Computed values

rigid-ion Morse (force field) gives MgCo<sub>3</sub>O<sub>4</sub> (space group No. 6) a VRH shear modulus G of 32.64 GPa and a Hill Young's modulus E<sub>H</sub> of 89.61 GPa.
MACE-MPA-0 (machine-learned potential) predicts that Au<sub>2</sub>InAl<sub>3</sub> (space group No. 42) has a VRH shear modulus G of 16.64 GPa and a Hill Young's modulus E<sub>H</sub> of 46.85 GPa.
SevenNet-l3i5 (machine-learned potential) predicts that Co<sub>3</sub>Pt (space group No. 221) has a VRH shear modulus G of 99.87 GPa, a Hill Young's modulus E<sub>H</sub> of 257.9 GPa, a single-crystal elastic constant C11 of 288.5 GPa, a single-crystal elastic constant C12 of 164.2 GPa, a single-crystal elastic constant C44 of 137.2 GPa and a VRH Poisson's ratio of 0.291.
MACE-MPA-0 (machine-learned potential) predicts that MgAgP (space group No. 62) has a VRH shear modulus G of 18.02 GPa, a Hill Young's modulus E<sub>H</sub> of 50.16 GPa, a VRH Poisson's ratio of 0.392, a longitudinal wave velocity of the polycrystalline aggregate of 4.456 km s⁻¹, a polycrystalline transverse sound velocity of 1.881 km s⁻¹ and an elastic-constant Debye temperature T<sub>D</sub> of 242.9 K.
As measured, LiCl (Fm-3m) has a shear modulus of 19.3 GPa, a Young's modulus of 47.97 GPa (NaCl structure, polycrystal, 298 K, Voigt-Reuss-Hill average of single-crystal constants, from single-crystal elastic constants), a C11 of 49.4 GPa (single crystal, 300 K), a C12 of 22.81 GPa (B1, single crystal, 298 K, adiabatic), a C44 of 25 GPa (cubic, 298 K) and a Poisson's ratio of 0.245 (298 K). MACE-MPA-0 (machine-learned potential) gives B1 lithium chloride a VRH shear modulus G of 21.76 GPa, a Hill Young's modulus E<sub>H</sub> of 55.26 GPa, a single-crystal elastic constant C11 of 61.72 GPa, a single-crystal elastic constant C12 of 29.07 GPa, a single-crystal elastic constant C44 of 26.39 GPa and a VRH Poisson's ratio of 0.270.
DFT (LDA) predicts that Li<sub>6</sub>O<sub>2</sub>ClBr (space group No. 123) has a VRH shear modulus G of 44.63 GPa, a Hill Young's modulus E<sub>H</sub> of 107.7 GPa, a single-crystal elastic constant C11 of 110.1 GPa, a single-crystal elastic constant C12 of 37.10 GPa and a single-crystal elastic constant C13 of 36.37 GPa.
DFT (PBE) predicts that NbBi (space group No. 109) (remark: doubtful) has a VRH shear modulus G of 40.16 GPa, a Hill Young's modulus E<sub>H</sub> of 107.3 GPa, a single-crystal elastic constant C11 of 151.2 GPa, a single-crystal elastic constant C12 of 123.8 GPa, a single-crystal elastic constant C13 of 76.51 GPa and a single-crystal elastic constant C33 of 137.9 GPa.
rigid-ion Morse (force field) gives Mg<sub>2</sub>SnGeO<sub>6</sub> (space group No. 146) a VRH shear modulus G of 78.91 GPa, a Hill Young's modulus E<sub>H</sub> of 204.2 GPa, a single-crystal elastic constant C11 of 328.6 GPa, a single-crystal elastic constant C12 of 130.3 GPa, a single-crystal elastic constant C13 of 85.09 GPa and a single-crystal elastic constant C33 of 251.2 GPa.
SevenNet-l3i5 (machine-learned potential) predicts that TiNbSi<sub>4</sub> (space group No. 22) has a VRH shear modulus G of 69.17 GPa and a Hill Young's modulus E<sub>H</sub> of 181.4 GPa.
In the lab, KTaO3 (Pm-3m) shows a shear modulus of 124 GPa, a Young's modulus of 316 GPa, a Poisson's ratio of 0.27 and a Debye temperature of 594 K (cubic perovskite, from elastic constants, low-temperature limit). PET-OMAD-S+D3(BJ) (machine-learned potential) gives KTaO3 (space group Pm-3m) a VRH shear modulus G of 124.6 GPa, a Hill Young's modulus E<sub>H</sub> of 309.5 GPa, a VRH Poisson's ratio of 0.242, a longitudinal wave velocity of the polycrystalline aggregate of 7.162 km s⁻¹, a polycrystalline transverse sound velocity of 4.176 km s⁻¹ and an elastic-constant Debye temperature T<sub>D</sub> of 594.8 K.
MACE-MPA-0 (machine-learned potential) predicts that RuNi<sub>3</sub>GeSi<sub>3</sub> (space group No. 6) has a VRH shear modulus G of 77.41 GPa and a Hill Young's modulus E<sub>H</sub> of 200.6 GPa.
PET-OMAD-S (machine-learned potential) predicts that WMo5N6 (space group C2/m) has a VRH shear modulus G of 200.8 GPa, a Hill Young's modulus E<sub>H</sub> of 505.4 GPa, a VRH Poisson's ratio of 0.259, a longitudinal wave velocity of the polycrystalline aggregate of 7.649 km s⁻¹, a polycrystalline transverse sound velocity of 4.364 km s⁻¹ and an elastic-constant Debye temperature T<sub>D</sub> of 674.4 K.
PET-OMat-S (machine-learned potential) predicts that ZrVF<sub>6</sub> (space group No. 225) has a VRH shear modulus G of 31.73 GPa, a Hill Young's modulus E<sub>H</sub> of 82.88 GPa, a single-crystal elastic constant C11 of 195.9 GPa, a single-crystal elastic constant C12 of 8.96 GPa, a single-crystal elastic constant C44 of 12.21 GPa and a VRH Poisson's ratio of 0.306.
SevenNet-0 (machine-learned potential) gives Ir2PtNiSi4 (space group Pm) a VRH shear modulus G of 41.54 GPa, a Hill Young's modulus E<sub>H</sub> of 114.8 GPa, a VRH Poisson's ratio of 0.382, a longitudinal wave velocity of the polycrystalline aggregate of 4.418 km s⁻¹, a polycrystalline transverse sound velocity of 1.934 km s⁻¹ and an elastic-constant Debye temperature T<sub>D</sub> of 269.6 K.
PET-MAD-S 1.6 (machine-learned potential) predicts that Ag<sub>6</sub>SnBi (space group No. 25) has a VRH shear modulus G of 15.95 GPa, a Hill Young's modulus E<sub>H</sub> of 45.00 GPa, a VRH Poisson's ratio of 0.410, a longitudinal wave velocity of the polycrystalline aggregate of 3.197 km s⁻¹, a polycrystalline transverse sound velocity of 1.247 km s⁻¹ and an elastic-constant Debye temperature T<sub>D</sub> of 155.8 K.
When GaSb (F-43m) is measured, the shear modulus is 34.2 GPa (isotropic average of measured elastic constants), the Young's modulus is 76 GPa (cubic, 298 K), the C11 is 88.4 GPa (at 298 K, from ultrasonic wave velocities), the C12 is 40.4 GPa (single crystal, 298 K, adiabatic), the C44 is 43.25 GPa (zincblende, single crystal, 298 K) and the Poisson's ratio is 0.3 (sphalerite). DFT (PBE) gives gallium antimonide (GaSb) a VRH shear modulus G of 29.06 GPa, a Hill Young's modulus E<sub>H</sub> of 71.67 GPa, a single-crystal elastic constant C11 of 72.41 GPa, a single-crystal elastic constant C12 of 30.95 GPa, a single-crystal elastic constant C44 of 36.43 GPa and a VRH Poisson's ratio of 0.233.
In experiments on HfC (B1 NaCl, Fm-3m), the shear modulus is 193 GPa. In experiments on HfC (Fm-3m), the Young's modulus is 410 GPa (reference value at or below room temperature). LAK predicts that zinc-blende hafnium carbide has a VRH shear modulus G of 51.02 GPa, a Hill Young's modulus E<sub>H</sub> of 138.8 GPa, a single-crystal elastic constant C11 of 201.0 GPa, a single-crystal elastic constant C12 of 147.4 GPa and a single-crystal elastic constant C44 of 78.37 GPa.
MACE-MPA-0 (machine-learned potential) gives Ta<sub>3</sub>Nb<sub>3</sub>C<sub>2</sub>S<sub>4</sub> (space group No. 164) a VRH shear modulus G of 42.37 GPa, a Hill Young's modulus E<sub>H</sub> of 117.5 GPa, a single-crystal elastic constant C11 of 274.3 GPa, a single-crystal elastic constant C12 of 109.8 GPa, a single-crystal elastic constant C13 of 130.0 GPa and a single-crystal elastic constant C33 of 278.5 GPa.
SevenNet-l3i5 (machine-learned potential) predicts that LiInSnO4 (space group Pmc21) has a VRH shear modulus G of 51.87 GPa, a Hill Young's modulus E<sub>H</sub> of 132.7 GPa, a VRH Poisson's ratio of 0.279, a longitudinal wave velocity of the polycrystalline aggregate of 5.435 km s⁻¹, a polycrystalline transverse sound velocity of 3.010 km s⁻¹ and an elastic-constant Debye temperature T<sub>D</sub> of 428.9 K.
MACE-MPA-0 (machine-learned potential) gives In<sub>5</sub>GaSbAs<sub>5</sub> (space group No. 8) a VRH shear modulus G of 21.98 GPa, a Hill Young's modulus E<sub>H</sub> of 57.50 GPa, a VRH Poisson's ratio of 0.308, a Vickers hardness H<sub>V</sub> from an empirical formula of 3.319 GPa, a longitudinal wave velocity of the polycrystalline aggregate of 3.868 km s⁻¹ and a polycrystalline transverse sound velocity of 2.037 km s⁻¹.
DFT (LDA) predicts that Tl2SnTe3 (space group C2/m) has a VRH shear modulus G of 8.98 GPa, a Hill Young's modulus E<sub>H</sub> of 24.35 GPa, a VRH Poisson's ratio of 0.355, a longitudinal wave velocity of the polycrystalline aggregate of 2.296 km s⁻¹, a polycrystalline transverse sound velocity of 1.088 km s⁻¹ and an elastic-constant Debye temperature T<sub>D</sub> of 113.4 K.
PET-MAD-S 1.6 (machine-learned potential) predicts that Si<sub>4</sub>Ge<sub>5</sub>C (space group No. 160) has a VRH shear modulus G of 53.91 GPa, a Hill Young's modulus E<sub>H</sub> of 134.1 GPa, a single-crystal elastic constant C11 of 159.1 GPa, a single-crystal elastic constant C12 of 51.80 GPa, a single-crystal elastic constant C13 of 42.64 GPa and a single-crystal elastic constant C33 of 192.5 GPa.
In the lab, Cu2O (Pn-3m) shows a shear modulus of 10.35 GPa (Cu2O type, Hill average from single-crystal elastic constants, ultrasonic pulse), a Young's modulus of 30.12 GPa (cuprite), a C11 of 126.1 GPa (cuprite, 293 K), a C12 of 105 GPa (cuprite, simple cubic, quoted earlier experiment) and a C44 of 12.1 GPa (pulse-echo). rev-vdW-DF2 predicts that cuprous oxide (Cu<sub>2</sub>O) (space group No. 224) has a VRH shear modulus G of 7.31 GPa, a Hill Young's modulus E<sub>H</sub> of 21.49 GPa, a single-crystal elastic constant C11 of 130.1 GPa, a single-crystal elastic constant C12 of 113.3 GPa and a single-crystal elastic constant C44 of 6.66 GPa.
Experiment gives Hf (P63/mmc) a Young's modulus of 136.31 GPa (294 K), a Poisson's ratio of 0.29 (298 K) and a longitudinal speed of sound of 3.671 km/s. Experiment gives Hf (hcp, P63/mmc) a shear modulus of 54.2 GPa (293 K) and a transverse speed of sound of 2000 m/s. MACE-MPA-0 (machine-learned potential) gives hafnium (Hf) (space group No. 191) a VRH shear modulus G of 67.05 GPa, a Hill Young's modulus E<sub>H</sub> of 171.8 GPa, an energy relative to hcp of 34.94 meV per atom, a VRH Poisson's ratio of 0.281, a longitudinal wave velocity of the polycrystalline aggregate of 4.069 km s⁻¹ and a polycrystalline transverse sound velocity of 2.245 km s⁻¹.
PET-OMAD-S (machine-learned potential) gives In<sub>3</sub>AlSb<sub>4</sub> (space group No. 156) a VRH shear modulus G of 20.88 GPa, a Hill Young's modulus E<sub>H</sub> of 53.93 GPa, a single-crystal elastic constant C11 of 72.12 GPa, a single-crystal elastic constant C12 of 32.02 GPa, a single-crystal elastic constant C13 of 23.07 GPa and a single-crystal elastic constant C33 of 87.34 GPa.
PET-OMAD-S (machine-learned potential) predicts that fluorite-type PtGa2 (space group Fm-3m) (on the lattice of PtAl2) has a VRH shear modulus G of 27.72 GPa, a Hill Young's modulus E<sub>H</sub> of 77.83 GPa, a single-crystal elastic constant C11 of 160.4 GPa, a single-crystal elastic constant C12 of 122.4 GPa and a single-crystal elastic constant C44 of 35.70 GPa.
DFT (PBEsol) predicts that CsKNb<sub>2</sub>O<sub>6</sub> (space group No. 123) has a VRH shear modulus G of 117.7 GPa, a Hill Young's modulus E<sub>H</sub> of 291.2 GPa, a single-crystal elastic constant C11 of 339.8 GPa, a single-crystal elastic constant C12 of 129.8 GPa and a single-crystal elastic constant C13 of 85.91 GPa.
MACE-MPA-0 (machine-learned potential) predicts that Ag<sub>6</sub>InSn (space group No. 123) has a VRH shear modulus G of 16.77 GPa, a Hill Young's modulus E<sub>H</sub> of 46.43 GPa, a single-crystal elastic constant C11 of 80.49 GPa, a single-crystal elastic constant C12 of 59.93 GPa, a single-crystal elastic constant C13 of 60.32 GPa and a single-crystal elastic constant C33 of 80.33 GPa.
In the lab, ZnTe (F-43m) shows a shear modulus of 23.5 GPa and a Young's modulus of 61.1 GPa. PET-OMAD-S (machine-learned potential) gives hexagonal zinc telluride (space group No. 186) a VRH shear modulus G of 23.25 GPa, a Hill Young's modulus E<sub>H</sub> of 60.09 GPa, a single-crystal elastic constant C11 of 81.65 GPa, a single-crystal elastic constant C12 of 36.81 GPa, a single-crystal elastic constant C13 of 25.93 GPa and a single-crystal elastic constant C33 of 93.83 GPa.
PET-OMat-S (machine-learned potential) gives lithium arsenide (Li<sub>3</sub>As) (space group No. 194) (on the lattice of Li3P) a VRH shear modulus G of 38.98 GPa, a Hill Young's modulus E<sub>H</sub> of 92.64 GPa, a single-crystal elastic constant C11 of 121.0 GPa, a single-crystal elastic constant C12 of 28.21 GPa, a single-crystal elastic constant C13 of 5.35 GPa and a single-crystal elastic constant C33 of 126.9 GPa.
PET-OMat-S+D3(BJ) (machine-learned potential) predicts that In<sub>2</sub>GaP<sub>3</sub> (space group No. 36) has a VRH shear modulus G of 37.42 GPa and a Hill Young's modulus E<sub>H</sub> of 95.22 GPa.
DFT (PBEsol) gives CaCd<sub>2</sub>As<sub>2</sub> (space group No. 164) a VRH shear modulus G of 31.77 GPa, a Hill Young's modulus E<sub>H</sub> of 80.30 GPa, a single-crystal elastic constant C11 of 110.8 GPa, a single-crystal elastic constant C12 of 39.95 GPa and a single-crystal elastic constant C13 of 31.25 GPa.